Computed values

Compound, Symmetry, experimental value, Functional, Calculated band gap [eV]
Rb2CdSe2O6, R-3m, "band gap 4.75 eV (powder, UV-vis diffuse reflectance)", HSE06@PBE, 5.7